DFT results

Compound & Space group & System & Method & Calculated smallest direct gap [eV] & experiment \\
\hline
zincblende ZnSe & F$\bar{4}$3m, cubic & - & HSE03 & 2.234 & band gap 2.7 eV (bulk) \\
AlB2P2As & I-4m2 & +1.5% uniaxial strain along [001] & HSE06@PBE & 1.496 & - \\
KLaO2 & R-3m & - & PBE0 & 5.954 & - \\
BN & P$\bar{6}$m2, hexagonal & under biaxial strain of -1% in the (0001) plane & HSE06@PBE & 5.919 & BN (hexagonal (h-BN), P63/mmc): smallest direct gap 6.45 eV (film, doped, 300 K, photocurrent excitation spectroscopy) \\
Sr$_{2}$ZnN$_{2}$ & I4/mmm, tetragonal & - & HSE06@PBE & 1.748 & - \\
zincblende GaAs & F$\bar{4}$3m, cubic & 4 GPa & GW (G₀W₀@PBE) & 1.457 & GaAs (sphalerite, F-43m) at ambient pressure: band gap 1.43 eV (at Γ) \\
NaInSe$_{2}$ & R$\bar{3}$m, rhombohedral & - & DFT-r2SCAN & 1.777 & - \\
CsO$_{3}$Cl & R3m, rhombohedral & with the lattice vectors of RbO$_{3}$Cl & PBE+D3 & 4.558 & - \\
rock-salt LiCl & Fm-3m & +3.6% biaxial strain in the (001) plane & DFT-PBEsol & 6.035 & unstrained LiCl (rock salt, Fm-3m): band gap 9.4 eV (mostly low-temperature values) \\
xenotime-type ScPO$_{4}$ & - & - & DFT (LDA) & 5.099 & - \\
YScAl$_{2}$N$_{4}$ & R$\bar{3}$m, rhombohedral & - & DFT-PBE & 1.600 & - \\
InAlN2 & R3m & +1.6% biaxial strain in the (0001) plane & HSE06@PBE & 1.904 & Al0.5In0.5N (alloy, wurtzite, P63mc): optical gap 2.56 eV (film, sputtered on sapphire, degenerate n-type 10^20-10^21 cm-3, Burstein-Moss shifted) \\
GaBP$_{2}$ & P$\bar{4}$m2, tetragonal & under biaxial strain of +2% in the (001) plane & DFT (LDA) & 0.646 & - \\
tetragonal BaMoO$_{4}$ & - & 3 GPa & HSE06@PBE & 5.871 & BaMoO4 (I41/a) at ambient pressure: band gap 4.43 eV (Urbach fit of absorption edge) \\
half-Heusler LiMgAs & - & - & MS2 & 2.362 & - \\
BeZnS2 & P3m1 & +3% biaxial strain in the (0001) plane & GW (G₀W₀@PBE) & 4.558 & - \\
InCl & Cmcm, orthorhombic & - & DFT (LDA) & 0.862 & - \\
diamond (C) & - & under biaxial strain of +2% in the (001) plane & GW (G₀W₀@PBE) & 6.807 & unstrained C (diamond, Fd-3m): smallest direct gap 7.3 eV (298 K) \\
RbO$_{3}$Cl & R3m, rhombohedral & - & GLLB-SC & 7.985 & - \\
2H-CuInO$_{2}$ & P6$_{3}$/mmc, hexagonal & 4 GPa & DFT (LDA) & 0.911 & - \\
Sc2InYN4 & Cmmm & - & DFT-HSE06 & 1.837 & - \\
AlB$_{2}$N$_{2}$P & I$\bar{4}$m2, tetragonal & under biaxial strain of -2.4% in the (001) plane & HSE06@PBE & 2.070 & - \\
1T-SnS$_{2}$ & - & under biaxial strain of +2% in the (0001) plane & GW (G₀W₀@PBE) & 1.877 & unstrained SnS2 (CdI2 type (C6), P-3m1): smallest direct gap 2.88 eV (direct transition, optical absorption) \\
cubic BAs & - & under biaxial strain of -1.2% in the (111) plane & GW (G₀W₀@PBEsol) & 3.907 & unstrained BAs (F-43m): smallest direct gap 4.12 eV (298 K, ellipsometry) \\
SrGaSnH & P3m1 & on the lattice of BaGaSnH & HSE06@PBE & 0.807 & - \\
AgAlS$_{2}$ & P3m1, trigonal & - & DFT (LDA) & 1.792 & AgAlS2 (I-42d): band gap 3.13 eV (single crystal, room-temperature gap) \\
alpha-BeO & - & 20 GPa & HSE03 & 10.16 & BeO (P63mc) at ambient pressure: band gap 10.5 eV \\
RbLaS2 & R-3m & - & DFT-PBEsol & 2.709 & - \\
LuVS$_{4}$ & I4$_{1}$/amd, tetragonal & - & DFT-PBE & 0.687 & - \\
B3 ZnO & - & under biaxial strain of +2.4% in the (001) plane & GW (G₀W₀@LDA) & 2.031 & unstrained ZnO (zinc blende, F-43m): band gap 3.27 eV \\
β-Li$_{3}$Sb & - & +1.6% uniaxial deformation along [110], cell otherwise fixed & PBE0@PBE & 3.608 & Li3Sb (Fm-3m): smallest direct gap 3.1 eV (film, optical) \\
antifluorite Rb$_{2}$Te & Fm$\bar{3}$m, cubic & - & GW (G₀W₀@LDA) & 3.398 & - \\